PET-MAD-S 1.6 (machine-learned potential) predicts that rhombohedral Ta2W4Ti (R-3m, No. 166) has a formation energy per atom of -0.08 eV atom⁻¹.
AM05 gives TiAlO3 (R-3) a N(E) within ~0.2 eV of E_F of 0.398 states/eV per atom, a spin polarization near E_F of 96.23 % and a largest atomic spin magnetic moment of 0.864 μ_B.
HSE predicts that chalcopyrite AgInTe2 ((100) biaxial strain, ε = -1.6%) (remark: without LO-TO splitting) has a highest Γ-point phonon frequency of 170 1/cm. Experiment gives unstrained AgInTe2 (I-42d) a highest zone-centre phonon of 168 cm⁻¹ (far-infrared reflectivity).
HISS predicts that orthorhombic RuPtO4 (Cmmm, No. 65) (remark: doubtful: the run may have ended in a false, metastable or unconverged electronic or spin state) has a calculated minimum direct band gap of 0.850 eV.
OFR2 predicts that tetragonal ScTaO4 (I-4m2, No. 119) (uniaxial [001] strain of -2.25%) has a calculated minimum direct band gap of 3.049 eV.
rVV10 gives trigonal Pt3Se4Te2 (P3m1, No. 156) a formation energy per atom of -0.34 eV atom⁻¹.
AM05 gives tetragonal TiNbO4 (I-4m2, No. 119) a V/N of 12.4 A^3/atom.
SCAN gives cubic KBaBi (F-43m, No. 216) a calculated minimum direct band gap of 1.484 eV.
HSE gives tetragonal Ag2ZnGeS4 (I-42m, No. 121) a maximum phonon frequency at Γ (simulation cell) of 383.3 1/cm.
HSE predicts that monoclinic K2NaN9 (C2/m, No. 12) has a harmonic mean of the directional hole effective masses of 2.279 m0.
HSE gives CrCu3 (Pm-3m) (remark: not the ground state) a N(E) within ~0.2 eV of E_F of 0.226 states/eV per atom, a spin polarization near E_F of -29.58 %, a G_H of 39.31 GPa, a polycrystalline Young's modulus (Hill) of 105.1 GPa, a second-order elastic constant C11 of 132.9 GPa and a second-order elastic constant C12 of 94.59 GPa.
r²SCAN gives monoclinic CdZn3Se3Te (Cm, No. 8) (+3% uniaxial deformation along [001], cell otherwise fixed) a calculated minimum direct band gap of 0.723 eV.
r²SCAN+SOC predicts that orthorhombic NbW3 (Immm, No. 71) (under an applied pressure of 8 GPa) has a calculated band-gap energy of 0.00 eV.
optB86b-vdW gives tetragonal Ti3NbMoSi3 (P4mm, No. 99) (remark: doubtful: it includes the strain energy of another functional's geometry) a formation energy per atom of -0.35 eV atom⁻¹.
MACE-MPA-0+D3(BJ) (machine-learned potential) predicts that LiNbOsSi (F-43m) has a G_H of 85.78 GPa, a polycrystalline Young's modulus (Hill) of 231.2 GPa, a second-order elastic constant C11 of 317.4 GPa, a second-order elastic constant C12 of 220.6 GPa, a second-order elastic constant C44 of 125.8 GPa and a Poisson's ratio (Hill) of 0.348.
r²SCAN predicts that orthorhombic RhPt2 (Immm, No. 71) has a lowest zone-center optical phonon frequency (negative if imaginary) of 107.5 1/cm.
r²SCAN+D3(BJ) gives triclinic TlIn3H4Se4 (P1, No. 1) (using the TlIn3H4S4 cell parameters) (remark: without LO-TO splitting) a highest Γ-point phonon frequency of 4339 1/cm.
optB88-vdW gives rhombohedral BaSrBiTaO6 (R3, No. 146) an electron effective mass of 0.56 m0.
WC predicts that hexagonal KIrO2 (P63/mmc, No. 194) has an electron effective mass of 1.19 m0.
HSE gives cubic ScHfMo4 (F-43m, No. 216) a V/N of 17.8 A^3/atom.
PET-OMat-S (machine-learned potential) gives BaSrPt2Ge6 (Amm2) (remark: without LO-TO splitting) a highest Γ-point phonon frequency of 228 1/cm.
PBEsol+D3(BJ) gives rhombohedral BaSrPCl (R3m, No. 160) an electron effective mass of 0.43 m0.
r²SCAN-L predicts that triclinic CrGeF6 (P-1, No. 2) (using the CuGeF6 cell parameters) has a total magnetic moment per atom of 0.50 μ_B/atom.
PET-OMAD-S (machine-learned potential) predicts that In3GaAs4 (P-4m2) has a lowest zone-center optical phonon frequency (negative if imaginary) of 44.41 1/cm.